* SiF4 (space group I-43m): PET-OMat-S+D3(BJ) (machine-learned potential) volume per atom 15.9 Å³ per atom [experiment: volume = 15.83 Å³/atom (diffraction)]
* Ba2BiO6Sc (space group R-3): TM calculated bandgap 2.05 eV
* As2CdMgRb2 (space group P-4m2): BEEF-vdW m_e* 0.08 m_0
* MgNOY (space group Pmc21), on the lattice of MgLaNO: DD-RSH-CAM calculated E_g^dir 3.343 eV
* Cs3Fr2H6Rb (space group Cm): PET-MAD-S 1.6 (machine-learned potential) formation energy -0.19 eV per atom
* Zr5Mo (space group Cmmm): PET-MAD-S 1.6 (machine-learned potential) G_VRH 39.09 GPa, Young's modulus (Voigt–Reuss–Hill average) 102.8 GPa, ν_VRH 0.315, longitudinal wave speed c_L in a polycrystal 4.570 km s⁻¹, polycrystalline shear wave velocity 2.373 km s⁻¹, Debye temperature derived from elastic moduli 282.1 K
* BrCs2I3Pb (space group Immm), +0.8% biaxial strain in the (001) plane: SevenNet-l3i5+D3(BJ) (machine-learned potential) volume per atom 51.2 Å³ per atom
* Bi2MgTe4 (space group R-3m), +1.2% shear strain between [0001] and [1-100]: HSE06+D3(BJ) min. optical phonon freq. at Γ (imag. as negative) 32.54 cm^-1